DFT results

At the HSE06 level, triclinic BaO₄ (space group P1̄) shows a computed smallest direct band-gap energy Eg,dir of 2.39 eV, a computed SOC-corrected band gap of 2.37 eV, a crystal density of 3.87 g/cm^3 and an energy above the convex hull of competing phases of 70 meV per atom.
According to r2SCAN, against HSE06's band edges, the bromine interstitial in orthorhombic perovskite GaYO₃ has a donor ionization energy ΔED from the conduction band edge of 2.33 eV, an acceptor ionization energy ΔEA from the valence band edge of 3.63 eV and a depth ΔE of the deepest defect level from the closer of Ec and Ev of 2.33 eV.
According to r2SCAN, SrNi2Ge (space group P63/mmc) has an average vacancy-set energy of 1.15 eV.
According to r2SCAN, orthorhombic BaB₂Se₆ (space group Cmce) has a computed smallest direct band-gap energy Eg,dir of 2.07 eV.
At the r2SCAN+rVV10 level, monoclinic CuRhHo₂ (space group P2₁/m) shows a mean atomic volume of 20.4 Å³ per atom.
According to r2SCAN, D03 Fe₃Ge has a crystal density of 8.38 g/cm^3, an energy above the convex hull of competing phases of 65 meV per atom, a cohesive energy of 4.48 eV per atom and a total DOS at the Fermi energy of 0.71 per eV per atom.
According to HSE06 with spin-orbit coupling, monoclinic Bi₃Pt₂Sb (space group P2₁) has a computed Eg of 0.00 eV.
At the r2SCAN level, monoclinic Ti₂HfO₆ (space group C2/m) shows a crystal density of 5.96 g/cm^3, an energy above the convex hull of competing phases of 64 meV per atom and a cohesive energy of 7.07 eV per atom.
At the r2SCAN level, the (001) surface of Nb5SiB2 (space group I4/mcm) shows a work function Φ of 4.49 eV.
At the r2SCAN level, Ba2Ir3O8 (space group R-3m) (remark: the magnetic order is undecided) shows a magnetic moment per atom of 0.00 μB per atom.
According to r2SCANh, triclinic LaSc₃Nb₄P₈O₄₈S₄ (space group P1) has a computed Eg of 3.95 eV.
According to r2SCAN+rVV10, the (21̄1̄2) facet of trigonal Zr₆N (space group P3̄1m) has a work function Φ of 3.29 eV.
At the r2SCAN+rVV10 level, hexagonal Ta₉Co₂S₆ (space group P6̄2m) shows a largest site-resolved magnetic moment of 0.72 μ_B, a volume magnetization μ0M of 0.00 T, a spin polarization ratio at the Fermi energy (absolute value) of 0.00 % and an energy of the lowest non-ferromagnetic order relative to the ferromagnetic state of -14.2 meV per magnetic atom.
According to r2SCAN, the (101) facet of tetragonal AuNb (space group P4/nmm) has a surface energy γ of 1.81 J m⁻².
According to r2SCANh, Mg7Zn16SnS24 (space group Pm) has a ΔEf of -1.16 eV per atom.
At the r2SCAN+rVV10 level, orthorhombic Cu₂GeTe₃ (space group Imm2) shows a shear modulus μ of 25 GPa and a modulus of elasticity in tension of 66 GPa.
According to r2SCAN+DMFT on the frontier bands at 600 K, Ba3CoSb2O9 (space group P63/mmc) (bands: r2scan, kelvin: 600) has an instantaneous on-site magnetic moment along a single axis from dynamical mean-field theory applied to the frontier bands of 3 μ_B.
At the r2SCAN+rVV10 level, tetragonal AlAg₂BS₄ (space group I4̄) shows a computed smallest direct band-gap energy Eg,dir of 2.75 eV.
At the r2SCAN level, tetragonal La₅PTe₄ (space group I4/mmm) shows a ΔEf of -1.83 eV per atom.
According to r2SCAN with spin-orbit coupling, HfNiGe (space group Pnma) (temperature: 300, doping: 20) has an electron m*_cond at n = 10²⁰ cm⁻³ and 300 K of 0.44 m0 and a conductivity effective mass at a hole concentration of 10²⁰ cm⁻³ and 300 K of 0.50 m0.
According to r2SCAN+U, the (10-11) surface of Y7ScCr8Te8O48 (space group P-1) (remark: may be polar) has a surface energy γ of 1.33 J m⁻².
According to a hybrid's calculation of manganese's light (HSE06 ΔSCF on r2SCAN+U's structure, scaled to measurement), trigonal Be₂CaN₂ (space group P3̄m1) has an emission energy Eem of Mn²⁺ of 1.598 eV.
At the the study of a defect in HSE06 (with r2SCAN's lattice and size correction) level, tungsten incorporated on the zirconium sublattice in ferroelectric orthorhombic ZrO₂ shows a HSE06 donor charge transition level below the conduction band minimum of 2.17 eV, an acceptor transition level of the defect above the valence band maximum (HSE06) of 4.59 eV and a deepest defect energy level above the VBM or below the CBM, whichever is closer (DFT-HSE06) of 2.55 eV.
According to r2SCAN, monoclinic Ni₄V₃As₄ (space group Pm) has an incompressibility of 138 GPa.
At the r2SCAN+rVV10 level, tetragonal Sn₄PdLi (space group I4/mcm) shows a magnetic moment per atom of 0.00 μB per atom.
At the HSE06 level, monoclinic CrBa₂O₄ (space group P2₁/c) (remark: the magnetic order is undecided) shows a magnetic moment per atom of 0.14 μB per atom.
At the HSE06 level, Ba3Ga3N5 (space group C2/c) shows a computed smallest direct band-gap energy Eg,dir of 2.59 eV.
At the r2SCAN+U level, a neutral oxygen-site vacancy in triclinic Ti₂Mn₃Li₃O₁₀ (space group P1̄) shows a change in total supercell magnetisation on introducing a vacancy of 0.00 μ_B.
According to r2SCAN+U, orthorhombic Ni₅ZrO₁₀B₂ (space group Pnma) (remark: or more) has a maximum directional electron effective mass of 50 m0.
According to r2SCAN, the (101̄4) facet of rhombohedral SrGeB₂O₆ (space group R3̄) has a surface energy γ of 0.71 J m⁻².
At the RPA, on RPBE's structures level, the (112̄1) facet of hexagonal Ni₃N shows a RPA adsorption energy of CO of -1.54 eV.
At the HSEsol level, triclinic Sn₈AgBa₁₅Te₂₄ (space group P1) shows a computed Eg of 0.35 eV.